First-principles data

With DFT-PBEsol, we obtain for Nb2V2GeSi in P4mm a density of states within about 0.2 eV of the Fermi level of 0.517 states/eV per atom.
Calculations on Ga2AlAs3 in Imm2 with DFT-PBE yield a lattice constant a of 4.072 Å, a lattice constant b of 12.21 Å, a lattice constant c of 5.754 Å, a density of 4.540 g/cm³ and a mean distance to the nearest neighbour of 2.487 Å.
With DFT-PBEsol, we obtain for InGaPSb in R3m (+1.5% biaxial strain in the (0001) plane) (remark: without LO-TO splitting) a highest zone-center phonon frequency of 327 cm-1.
In experiments on MnGe (P213), the saturation moment per atom is 1 μB (cubic B20 (FeSi type), ceramic, high-field magnetisation). With SCAN, we obtain for MnGe in P2_13 a net magnetic moment of 1.06 μB/atom.
With DFT-PBEsol, we obtain for Sc4InGaN6 in Pm a shear modulus (Hill average) of 117.5 GPa, a Young's modulus (Hill average) of 295.9 GPa, a Poisson's ratio (Hill average) of 0.259, a longitudinal speed of sound in a polycrystal of 8.048 km/s and a transverse speed of sound in a polycrystal of 4.589 km/s.
Calculations on Pb2TiHfO6 in P4/mmm with DFT-r2SCAN yield a formation energy of -2.68 eV/atom.
Calculations on W3MoS4Se4 in Cm (-1.6% biaxial strain in the (100) plane) with PBE+D3(BJ) yield a hole mass (harmonic mean over directions) of 0.876 m_e, an energy relative to the unstrained cell of 8.260 meV/atom and a mean in-plane stress, positive in tension of -4.417 GPa.
With DFT-r2SCAN, we obtain for Hf2GeNbO8 in Pmm2 (on the lattice of Hf2ZrNbO8) (remark: doubtful) a density of states within about 0.4 eV of the Fermi level of 0.201 states/eV per atom.